Simulation summary

CaYAgS3 [P21/m], (1 0 0) slab, 14.6 Å slab by HSE06 -> surface energy γ 0.8 J m⁻²
Ag3PtF7 [Cm], neutral silver vacancy (VAg) (3-fold site), 33-atom cell, μ_i = μ_i(pure element) by r²SCAN (remark: doubtful: it includes the strain energy of another functional's geometry) -> formation energy 1.4 eV
ordered ZrSn0.375Si0.125Ge0.5 [Cm] by r²SCAN -> V/N 20 Å^3/atom
KPrTe4 [P4/nbm], (1 0 0) slab, 10.2 Å slab by PBEsol -> work function φ 4.3 eV
Ba2Pt2Al3 [C2/m] by PET-MAD-S 1.6 (machine-learned potential) -> elastic-constant Debye temperature T_D 238.1 K
CuIn2AsTe2 [I-4m2], (100) surface, 8.7 Å film by HSE12 -> theoretical VBM–CBM gap 1.1 eV
ordered AgCl0.5Br0.5 [I-42d], iodine dopant on a chlorine site (ICl), site fraction 1/8 by SCAN (remark: doubtful: it includes the strain energy of another functional's geometry) -> substitutional energy 0.3 eV
Au4Cu4Sn [I4/m] by PET-OMAD-S (machine-learned potential) (remark: doubtful: it relaxed to a cell whose proportions differ from the given one's by over 8%; without LO-TO splitting) -> ω_max(Γ) 205 cm-1
ZrTi2SiO8 [Cmmm], (0 1 0) slab, 9.7 Å slab by r²SCAN -> surface energy γ 0.9 J m⁻²
Ti6Ga2As [P-62m] by r²SCAN -> N(E) within ~0.4 eV of E_F 0.793 states/eV per atom
Ni2CuAl4 [R3m], neutral antisite copper on the nickel sublattice (CuNi) (next to 3 Al, 3 Cu and 6 Ni), periodic cell with 28 atoms by r²SCAN -> mean outward relaxation of the nearest neighbours around the defect 0.015 Å, maximum change in position of a host atom 0.043 Å
ordered In0.25Ga0.75Se [Imm2], chlorine dopant on a selenium site (ClSe) (site 3 of 4), site fraction 1/16 by HSE06+D3(BJ) -> theoretical widest band gap in the vicinity of the Fermi level 0.780 eV, theoretical HOMO-LUMO energy gap ΔE_HL 0.000 eV
LiFeCl4 [I-4], (1 0 0) slab, 5.6 Å slab by HSE06 -> E_vac − E_CBM 5.2 eV
lisiguangite (CuPtBiS3), (0 0 1) slab, 6.2 Å slab by HSE06 -> ionization potential (IP) 5.5 eV
Tl2ZrBr6 [R-3], indium dopant on a thallium site (InTl), site fraction 1/8 by PET-OMat-S (machine-learned potential) (remark: doubtful: it includes the strain energy of another functional's geometry) -> substitutional energy 0.3 eV
Au6GeBi2 [P-3m1], (0001) slab, 12.3 Å slab by HSE06 -> theoretical VBM–CBM gap 0.0 eV
W4Ni3 [Cm], (010) surface, 6.6 Å film by PBEsol (remark: doubtful: the cell's symmetry or starting geometry may have kept it from a lower structure) -> N(E) within ~0.2 eV of E_F 1.171 states/eV per atom
Pd4Ag5 [I4/mmm], (001) surface, 7.9 Å film by r2SCAN+D3(BJ) (remark: doubtful: the k-mesh, or the interpolation on it, may be too coarse) -> work function φ 4.7 eV
Zr2RuZn3 [R-3m], neutral zinc vacancy (VZn), 24-atom cell, μ_i = μ_i(pure element) by PBEsol -> formation energy 2.1 eV
ordered TiMoS2.5Se1.5 [P3m1], neutral sulfur vacancy (VS) (site 4 of 5), 36-atom cell, μ_i = μ_i(pure element) by r2SCAN+D3(BJ) -> formation energy 3.6 eV
ScIn3S6 [P21/m], (010) surface, 3.8 Å film by r²SCAN -> surface energy γ 0.2 J m⁻²
PtNi2Cu3 [R-3m] by EAM (force field) -> elastic tensor component C44 48.55 GPa, Poisson's ratio from the Hill-averaged bulk and shear moduli 0.337, polycrystalline P-wave velocity 4.571 km/s, speed of sound (shear waves, polycrystal) 2.266 km/s, elastic-constant Debye temperature T_D 335.3 K
I [C2], neutral monovacancy (VI) (site 3 of 4), periodic cell with 24 atoms by HSE06+D3(BJ) -> theoretical widest band gap in the vicinity of the Fermi level 1.482 eV, theoretical HOMO-LUMO energy gap ΔE_HL 0.053 eV, cell spin magnetic moment 1 μ_B, highest spin magnetic moment among all atomic sites 0.165 μ_B [expt.: undoped I (Cmce): band gap 1.3 eV]
CuCdGaS3 [Cm], (0 1 0) slab, 5.7 Å slab by HSE06 -> theoretical VBM–CBM gap 2.3 eV
NbMoPd4 [Pmmm], (1 1 0) slab, 4.5 Å slab by PET-MAD-S 1.6 (machine-learned potential) -> surface energy γ 1.8 J m⁻²
NbVMo2 [Fm-3m] by r²SCAN -> V/N 15 Å^3/atom
Cr5Al [Cmmm] by r²SCAN (remark: doubtful) -> V/N 13 Å^3/atom
SrOs2O6 [P-31m], (11-20) slab, 10.6 Å slab by HSE06 (remark: doubtful: the cells may differ in a second way, such as a distortion that only some of them made, so their differences needn't come from the stated change) -> ionization potential (IP) 4.8 eV
Rh5Cu [C2/m], (1 1 0) slab, 10.2 Å slab by HSE06 -> theoretical VBM–CBM gap 0.0 eV
YScMn2CSi2 [Cm], (0 1 0) slab, 7.4 Å slab by PBEsol -> work function φ 4.0 eV
Zr3Zn4In2 [C2/m], (110) surface, 7.9 Å film by HSE06 -> theoretical VBM–CBM gap 0.0 eV
CaBi2O4 [Fdd2], (010) surface, 8.9 Å film by HSE06 -> ionization potential (IP) 5.5 eV